Q: What does PET-MAD, on a structure that it relaxed and DFT didn't give for the (001) surface of TbCo2Ge2 [I4/mmm]?
A: The ΔE_ads of C* (MLFF energy, MLFF-optimised geometry) is 2.11 eV, the MLIP adsorption energy of CH3 (MLIP-relaxed structure) is 0.08 eV and the MLP-predicted E_ad of C minus that of CH3 on the MLP-relaxed structure is 2.03 eV.

Q: What does r2SCAN+rVV10 give for CaN (calcium nitride) [C2/m, #12]?
A: The atomic volume is 17 Å^3/atom.

Q: What does HSE06 give for LaCuTe2 (lanthanum copper telluride) [P21/c, #14]?
A: The calculated direct gap E_g^dir is 1.27 eV.

Experimentally, VP (P63/mmc) has a volume of 13.62 Å³/atom (diffraction).
Q: What does r2SCAN+rVV10 give for VP (vanadium phosphide) [Fm-3m, #225]?
A: The atomic volume is 15 Å^3/atom.

Q: What does PBEsol give for Br on the Si face of 3C-SiC(111) at −1.03% strain?
A: The surface grafting energy is 0.233 eV per site.

Task: estimate the r2SCAN+rVV10 result for Rb2PtCl4 (rubidium platinum chloride) [P4/mmm, #123].
Answer: net magnetization 0.0 μ_B/atom

Q: What does r2SCAN+rVV10 give for α-ThSi2-type YbSi2?
A: The atomic volume is 19 Å^3/atom.

Task: estimate the r2SCAN+rVV10 result for BaLa2Rh3Si3 (barium lanthanum rhodium silicide) [Pmmn, #59].
Answer: net magnetization 0.0 μ_B/atom

Q: What does a learned potential, on slabs that it relaxed and DFT didn't give for CuCd3 [P63/mmc] (face: (0 0 1))?
A: The average surface energy of the equilibrium crystal shape from slabs relaxed with a machine-learned potential rather than DFT is 0.96 J m-2, the surface area share of the dominant form in the equilibrium morphology (slabs relaxed by ML potential, not DFT) is 30 %, the flatness of the Wulff construction from slabs optimized with a machine-learned interatomic potential and not with DFT is 1, the elongation of the Wulff construction from slabs optimized with a machine learning interatomic potential but not with DFT is 1.12, the sphericity of the equilibrium crystal shape from slabs relaxed with a machine-learning potential rather than DFT is 0.96 and the Wulff area fraction of {001} from slabs relaxed with a machine-learned potential and not with DFT is 7 %.

Q: What does r2SCAN+rVV10 give for LaI2 (lanthanum iodide) [C2/m, #12]?
A: The calculated direct gap E_g^dir is 0.47 eV.

Task: estimate the r2SCAN+rVV10 result for CsMo2As2 (cesium molybdenum arsenide) [I4/mmm, #139] (without spin polarization).
Answer: density 6.58 g/cm³, E_coh per atom 4.17 eV atom⁻¹ and N(E_F) 0.136 per eV per atom

Q: What does PET-MAD, on structures that it relaxed and DFT didn't give for a (001) slab of Y4Sn2C (yttrium tin carbide) [I4/mmm, #139] (remark: on (001), nearest to Sn)?
A: The MLIP activation barrier E_a for N2 dissociation from the gas phase at MLIP-optimized geometries is 0.72 eV.

In the lab, TiTeSe (CdI2 type, P-3m1) shows a density of 5.79 g/cm³ (X-ray diffraction).
Task: estimate the r2SCAN+D4 result for TiTeSe [C2/m, #12].
Answer: density 5.59 g/cm³, energy relative to competing phases -3 meV per atom and N(E_F) 0.26 per eV per atom

Q: What does DD-r2SCANH with spin-orbit coupling give for cubic double perovskite Sr2AlSbO6?
A: The DD-r²SCANH direct–fundamental gap difference E_g,dir − E_g is 0.00 eV.

Task: estimate the r2SCAN result for ZrV2Ru5Ge2 (zirconium vanadium ruthenium germanide) [R-3m, #166].
Answer: density 9.92 g/cm³, energy relative to competing phases 31 meV per atom, E_coh per atom 5.90 eV atom⁻¹ and N(E_F) 0.46 per eV per atom

Q: What does r2SCAN+rVV10 give for GaGeSe [P-3m1]?
A: The net magnetization is 0.0 μ_B/atom.